Calculated properties

According to GGA-PBE, Sr₂InTaO₆ (C2/m, no. 12) has a relative energy E_rel (reference: P4/mmm structure) of -89.72 meV per atom. According to GGA-PBEsol, B₄N₃P (Pmm2, no. 25) (+2.4% uniaxial strain along [010]) has a maximum first-shell N–neighbour separation r_max of 1.682 Å and a mean transverse strain ε_trans of -0.393 %. According to LDA, Cd₅S₂Se₂Te (Imm2, no. 44) has a cell volume per atom of 27 Å^3/atom. At the PBE0 level, LaBi₂FeO₆ (R3, no. 146) (at 10 GPa) shows a total magnetic moment per atom of 0.5 Bohr magnetons per atom. In experiments on unstrained AgF2 (alpha-AgF2, Pbca), the band gap is 2.2 eV (ceramic, spectroscopic ellipsometry). At the rev-vdW-DF2 level, alpha-silver difluoride (Pbca, no. 61) (+1% biaxial strain in the (001) plane) shows a theoretical VBM–CBM gap of 0.0 eV. At the PW91 level, GeSb₂Se₂Te₂ (R3m, no. 160) shows a theoretical VBM–CBM gap of 0.0 eV. According to r²SCAN, BaSrHfZrO₆ (Pmmm, no. 47) has a formation energy per atom of -3.6 eV/atom. According to rev-vdW-DF2, TaMoSe4 (P-6m2) (+2.4% biaxial strain in the (0001) plane) has an out-of-plane strain normal to (0001) of -0.949 %. According to GGA-PBE, Na2PtO2 (Immm) (+2.4% biaxial strain in the (001) plane) (remark: without LO-TO splitting) has a highest-frequency Γ mode without LO–TO splitting of 523 cm^-1. At the SevenNet-l3i5+D3(BJ) (machine-learned potential) level, ZnAl₂SnO₆ (P3̄m1, no. 164) shows a formation energy per atom of -2.2 eV/atom. Measurements on ReCl4 (P2/c) find a = 6.362, b = 6.273, c = 12.165 Å (X-ray diffraction, on the paper's own axes). According to PBE+D3(BJ), beta-rhenium tetrachloride (P2/c, no. 13) (+1% uniaxial strain along [001]) has a unit-cell parameter a of 6.097 Å, a unit-cell edge length b of 6.514 Å, a c of 12.25 Å, a mass density of 4.507 g cm⁻³, a mean nearest-neighbour (NN) spacing of 2.339 Å and a minimum first-shell distance around Cl of 2.276 Å. According to LDA, Zr₅Te₂Se₂ (C2/m, no. 12) (-1% biaxial strain in the (100) plane) has a cell volume per atom of 22 Å^3/atom.